Simulation summary

[WC] NaSbSeTe in R3m: calculated direct band gap = 1.228 eV
[PBE+D4] forsterite (magnesium orthosilicate) (remark: doubtful: it includes the strain energy of another functional's geometry): formation enthalpy = -2.84 eV atom⁻¹ [observed: formation enthalpy = -2176.9 kJ/mol (single crystal, 298.15 K, HF solution calorimetry)]
[r2SCAN+rVV10] Cd2AsI in P3m1: average volume per atom = 33.0 Å³ per atom
[PBE] InGa3B4O12 in R32: average volume per atom = 9.8 Å³ per atom
[r2SCAN] Pb2ZnSSe2 in I-4m2, on the lattice of Cd2ZnSSe2: calculated band gap Eg = 0.31 eV
[r2SCAN] TaWMo2P4 in Pmm2, -0.8% biaxial strain in the (001) plane: first-shell Mo bond distance (max.) = 2.477 Å, (001) out-of-plane strain = 0.650 %
[PET-OMAD-S (machine-learned potential)] Li9Ge4 in P6_3/mmc, +2.25% shear strain between [1-100] and [11-20]: strain energy Es = 0.484 meV/atom, shear stress component = 0.453 GPa
[r2SCAN] Pb3Ti2SnO9 in Cm, +1.5% shear strain between [001] and [010]: calculated band gap Eg = 2.69 eV
[PBE] Zn2ScAl3O8 in Cm: calculated band gap Eg = 2.82 eV
[PBE] Cu3AsP2Cl2 in Fmm2: average volume per atom = 20.7 Å³ per atom
[MACE-MPA-0 (machine-learned potential)] Pt (platinum) in Fm-3m: average volume per atom = 15.7 Å³ per atom [observed: volume = 15.09 Å³/atom (diffraction)]
[HSE06] PbSnBi2 in P3m1: calculated band gap Eg = 0.00 eV
[PET-OMat-S (machine-learned potential)] Nb3AlN4 in P-6m2 (remark: without LO-TO splitting): highest Γ-point phonon frequency = 700 cm-1
[LDA] YInAlN3 in I4mm: calculated band gap Eg = 0.89 eV
[EAM (force field)] Fe2Pt3Ni3 in Cmmm: average volume per atom = 12.1 Å³ per atom
[r2SCAN] hcp Mg in P63/mmc, at 0.5 GPa: ρλ along the c-axis = 9.573 10⁻¹⁶ Ω m²
[PBEsol] LiPb in Fd-3m: average volume per atom = 24.6 Å³ per atom [observed: LiPb (R-3m): volume = 22.21 Å³/atom (diffraction)]
[PBE+U] EuAu3Ge in P4/nmm: highest spin moment of any atom = 6.740 μ_B
[PBEsol] RhFe in Cmmm: N(E) within ~0.2 eV of EF = 1.249 states/eV per atom, average Fermi velocity = 3.645 10⁵ m/s, spin polarisation of the electronic states near the Fermi level = -22.25 %, highest spin moment of any atom = 2.864 μ_B [observed: RhFe (ordered, Pm-3m): ordered moment = 3.1 μB (for Fe, ferromagnetic phase, approximate)]
[PBE] Nb2P5 in Pnma, -1% biaxial strain in the (001) plane: first-shell Nb bond distance (max.) = 2.980 Å, (001) out-of-plane strain = 0.512 %
[HSE06@PBE] NaBiCl4 (sodium tetrachlorobismuthate), atomically thin sheet: calculated direct band gap = 4.024 eV
[PBE] C15 NbCo2 in Fd-3m, +1% biaxial strain in the (001) plane: N(E) within ~0.2 eV of EF = 1.673 states/eV per atom, strain energy Es = 2.704 meV/atom, mean biaxial stress (tension positive) = 3.549 GPa
[LDA] rocksalt vanadium carbide in Fm-3m, at 15 GPa: N(E) within ~0.2 eV of EF = 0.501 states/eV per atom, average Fermi velocity = 5.091 10⁵ m/s
[PBEsol] bcc molybdenum: average volume per atom = 15.3 Å³ per atom [observed: volume = 15.58 Å³/atom (diffraction)]
[PBE+U] CsMnAs3O9 in R3: unit-cell edge length a = 11.07 Å, unit-cell parameter c = 7.893 Å
[PBE] Na2SO in P31m, -2% biaxial strain in the (0001) plane: (0001) out-of-plane strain = 1.029 %
[PBE] Hf2TiSiO8 in I-4m2: average electron effective mass = 1.70 m_0
[LDA] PbSnO3 (lead metastannate) in Amm2, +2.25% biaxial strain in the (010) plane, other dimensions held (remark: without LO-TO splitting): highest Γ-point phonon frequency = 594 cm-1
[PBE] ZrTiP2Cl2, atomically thin sheet, +0.5% biaxial strain in its plane (remark: doubtful): N(E) within ~0.2 eV of EF = 0.112 states/eV per atom
[PBEsol] BaF2 (barium fluoride) in P-62m: average volume per atom = 17.3 Å³ per atom [observed: BaF2 (Fm-3m): volume = 19.86 Å³/atom (diffraction)]
[LDA] Cu2GaAlSe4 in I-4, +3% uniaxial strain along [100]: calculated direct band gap = 0.357 eV
[HSE06@PBE] ZrPtSSe3 in Pm: calculated direct band gap = 1.232 eV